First-principles data

In experiments on C6H3F3 (C2/c) at ambient pressure, the volume is 11.65 Å³/atom (233 K, diffraction). At the HSE06+D3(BJ) level, C6H3F3 (space group C2/c) (at 1.5 GPa) shows a mean atomic volume of 9.9 Å³ per atom.

At the DFT-LDA level, MgSn3O4 (space group I4mm) (+1.2% shear deformation between [110] and [001]) shows a harmonic mean of the directional hole effective masses of 0.924 m0.

At the r2SCAN+rVV10 level, CrNiF6 (space group R-3) (biaxial ε_∥ = -3%, (0001) plane) shows a mean atomic volume of 10.6 Å³ per atom.

At the AM05 level, AgInS2 (space group Amm2) (remark: doubtful: it includes the strain energy of another functional's geometry) shows a formation energy of -0.31 eV per atom.

At the r²SCAN level, HfPd5 (space group Cmmm) shows a crystallographic density D_x of 12.64 g/cm3, a mean distance to the closest neighbouring atom of 2.774 angstrom, an a-axis lattice constant of 3.991 angstrom, a lattice parameter b of 11.72 angstrom, a lattice constant c of 3.992 angstrom and an average Pd-site bond length (12 nearest neighbors) of 2.804 angstrom.

According to SevenNet-l3i5 (machine-learned potential), Ti2CrRuN4 (space group P-6m2) has a compression modulus of 266 GPa.

At the r2SCAN+rVV10 level, FeBi2F8 (space group C2/m) (biaxial ε_∥ = +1.5%, (001) plane) shows a magnetic moment of 0.36 Bohr magnetons per atom.

At the DFT-LDA level, Sc2InAgSe4 (space group P2/m) shows a mean atomic volume of 21.7 Å³ per atom.

At the r2SCAN+rVV10 level, C12H24N2S2 (space group P-1) (at a pressure of 1.5 GPa) shows a harmonic mean of the directional hole effective masses of 6.715 m0.

According to MACE-MPA-0 (machine-learned potential), LiTaPt2 (space group P4/mmm) has a G_Hill of 62.71 GPa, an E_VRH of 160.5 GPa, a second-order elastic constant C11 of 213.1 GPa, a second-order elastic constant C12 of 78.48 GPa, a second-order elastic constant C13 of 88.44 GPa and a second-order elastic constant C33 of 161.6 GPa.

Experiment gives unstrained PbO (α-PbO litharge, tetragonal, P4/nmm) a band gap of 1.92 eV. According to HSE, α-PbO (space group P4/nmm) (-1% uniaxial strain along [110]) has a calculated band-gap energy of 1.86 eV.

According to EAM (force field), Ti2Al7 (space group Fmmm) has a G_Hill of 19.43 GPa, an E_VRH of 52.75 GPa, a ν_H of 0.357, a v_L (polycrystal) of 5.408 km s⁻¹, a polycrystalline shear wave velocity of 2.548 km s⁻¹ and an elastic Debye temperature θ_D of 328.6 K.